With DFT (PBEsol), we obtain for the band of the bend of PH bonded to Ga, In and P (the higher in wavenumber of 2 such; one mode per cell) at the reacting site before the step PH3(g) + H* → PH2* + H2(g) (at a surface P atom; with one H on each dimer) on H-covered In0.5Ga0.5P(001)-2×2 (1.3 nm² cell) (remark: not checked against measurements) an infrared intensity (per cell, field normal to the surface) of 0.1 km/mol.
With DFT (r2SCAN), we obtain for RhHg$_2$ (P4/mmm) a lattice constant a of 4.586 Å and a lattice constant c of 3.031 Å. Experiment gives it a = 4.551, c = 2.998 Å (diffraction).
With r2SCAN+rVV10, we obtain for the band of the twist of CH2 bonded to C and N (3 modes per cell) at the reacting site after the step N-H* + Hf(NEtMe)4 → N-Hf(NEtMe)3* + HNEtMe on α-cristobalite SiO$_2$(101) surface with 4.9 NH$_2$/nm² (1.6 nm² cell) (remark: one of several forms of this termination; the product may have lower forms) a share of the named motion in the band of 64 %.
With LAK ΔSCF on r2SCAN geometries, we obtain for an O atom (neighbours In at 2.06 Å (which has 6 O), In at 2.08 Å (5 O), In at 2.09 Å (5 O), In at 2.46 Å (6 O); 3.97 Å from the defect) at interstitial H (charge -1; as H on metal; nearest metals In at 1.8 Å, In at 2.1 Å, Zn at 2.3 Å, In at 3.2 Å and In at 3.3 Å) in amorphous In-Ga-Zn oxide (In:Ga:Zn = 5:1:3) (remark: not checked against measurements; a learned potential made the glass; usually not the lowest form at this charge; includes a lasting rearrangement of the glass; without the cell's charged background, about 0.2 eV higher per unit of positive charge) a core-level O 1s binding-energy shift (relative to its element's mean in the defect-free film) of -0.22 eV.
Calculations on the gas-phase ion-pair formation e⁻ + SnMe3(vinyl) → SnMe2(vinyl)⁺ + CH3⁻ + e⁻ with CCSD(T)//ωB97X-D3(BJ) (remark: not checked against measurements) yield a thermochemical threshold energy at 0 K of 9.25 eV.
Calculations on F⁻ formation from gaseous BiF$_2$ by electron-induced ion-pair dissociation, leaving BiF⁺ with B2GP-PLYP-D3(BJ)//ωB97X-D3(BJ) (remark: not checked against measurements) yield a thermochemical threshold energy at 0 K of 8.76 eV.
With CCSD(T)//ωB97X-D3(BJ), we obtain for the gas-phase dissociative ionization e⁻ + WO2Cl → WO2 + Cl⁺ + 2 e⁻ (remark: not checked against measurements; some of this molecule's thresholds have a large triples correction) a thermochemical threshold energy at 0 K of 17.66 eV.
With RPBE//rev-vdW-DF2, we obtain for Al(CH3CH(CH2)CH3)Cl adsorbed on Al-terminated θ-CuAl2(001) (remark: the same calculation in rev-vdW-DF2 missed its lab check) a formation energy (against Al(s), CH4(g), HCl(g) and H2(g)) of 1.66 eV.